- Al2AsSb (R3m), (11-20) surface, 10.5 Å film: r²SCAN+rVV10 ionisation energy 5.24 eV
- ordered InSe0.5S0.5 (P3m1, No. 156), 2D sheet, layer count 4: PBE+D3(BJ) (remark: doubtful) ionisation energy 5.89 eV
- In2CO (11-20) (R3m, No. 160), 7.4 Å thick film: PBE ionisation energy 4.82 eV
- hafnium diselenide, Ti substitutional on Hf (Ti_Hf) in a sheet, substitution level 1/12: PBE ionisation energy 5.38 eV
- LuLi2Cl5 (100) (I4/m, No. 87), 4.0 Å thick film: LDA ionisation energy 6.91 eV
- monoclinic gallia (100), 6.0 Å thick film: PBE ionisation energy 7.02 eV
- Sn2GeSe6 (C2/m, No. 12), 2D sheet, layer count 3: revTPSS ionisation energy 5.86 eV
- Sc3Sb5Te12, sheet: RPBE (remark: doubtful) ionisation energy 5.00 eV
- Pt2TiS2Se4, 2D sheet: HSE06 (remark: doubtful) ionisation energy 6.06 eV
- HgZn2Se3 (Imm2), (100) surface, 8.2 Å film: RPBE ionisation energy 5.47 eV
- Ga2AlAsSb2 (Imm2), (010) surface, 6.4 Å film: PBE+D3(BJ) ionisation energy 4.71 eV
- brookite (titania), (010) surface plane, 9.3 Å thick film: PBEsol ionisation energy 7.73 eV; vs measured: TiO2 (phase not stated): ionisation energy 7.3 eV
- Sc2Ge2S5, sheet: PBEsol ionisation energy 5.93 eV
- ordered Sn0.5Si0.5O2 (100) (I-4, No. 82), 7.9 Å thick film: PBE+D3(BJ) ionisation energy 8.51 eV
- chalcopyrite silver gallium diselenide (110), 6.3 Å thick film: PBEsol+D3 ionisation energy 5.72 eV
- MgZrN2 (R-3m), (11-20) surface, 8.0 Å film: r²SCAN+rVV10 ionisation energy 3.93 eV
- ordered In0.5Ga0.5Se (R3m, No. 160), 2D sheet, layer count 2: BLYP+D3(BJ) (remark: doubtful) ionisation energy 5.39 eV
- zinc-blende GaP (F-43m), (110) surface, 5.8 Å film: PBEsol+D3(BJ) ionisation energy 5.36 eV; vs measured: ionisation energy 6.01 eV ((110) face)
- Te2GeO6 (P21/c), (010) surface, 13.8 Å film: PW91 ionisation energy 6.82 eV
- GeSc2SeTe3 (100) (Imm2, No. 44), 14.5 Å thick film: LDA ionisation energy 5.10 eV
- scheelite-type silver perrhenate (001), 11.3 Å thick film: r²SCAN ionisation energy 7.32 eV
- TiPBr (P3m1, No. 156), 2D sheet, layer count 3: r²SCAN+D3(BJ)-ATM (remark: doubtful) ionisation energy 4.57 eV
- ordered GaTe0.5S0.5, 2D sheet: PBE+D3 (remark: doubtful) ionisation energy 4.83 eV
- alpha-tin(II) selenide (Pnma, No. 62), 2D sheet, layer count 2: LDA ionisation energy 4.63 eV; vs measured: SnSe (orthorhombic (GeS-type, Pnma)): ionisation energy 4.92 eV ((100) face, XPS secondary cut-off)